Computed values

Crystal	Symmetry	Method	PBE0 band gap [eV]	lab value
lithium metaborate	Pna2_1, orthorhombic	PBE0	10.79	LiBO2 (P21/c): optical gap = 7.56 eV (vacuum-UV transmission cutoff)
MgH2F10B2	P2_1/c, monoclinic	PBE0	11.32	-
Co2PdCl6	P-3m1	PBE0	3.05	-
CsCl-type caesium iodide	Pm-3m, cubic	PBE0	5.64	band gap = 6.2 eV
LaNaCs2As2	Ibam, orthorhombic	PBE0	2.36	-
RuLaCa2O6	P2_1, monoclinic	PBE0	3.49	-
Ra3SiO5	I4/mcm, tetragonal	PBE0	5.30	-
LuKRb2Br6	P2_1/c, monoclinic	PBE0	6.60	-
CoFeO5As	C2/c, monoclinic	PBE0	3.68	-
Al2CuCl7	Cc, monoclinic	PBE0	5.61	-
PaOCl3	C2/m, monoclinic	PBE0	4.84	-
CoAl2O4	Fd-3m	PBE0	5.90	CoAl2O4 (Fd-3m): band gap = 3.9 eV (powder, nanostructure, diffuse reflectance)
BaRaSiS4	Pnma, orthorhombic	PBE0	4.99	-
LiEuAlF6	P21/c	PBE0	4.28	-
CaSiN2	I-42d	PBE0	6.15	CaSiN2 (orthorhombic, Pbca): optical gap = 4.16 eV (approximate value, diffuse reflection spectrum)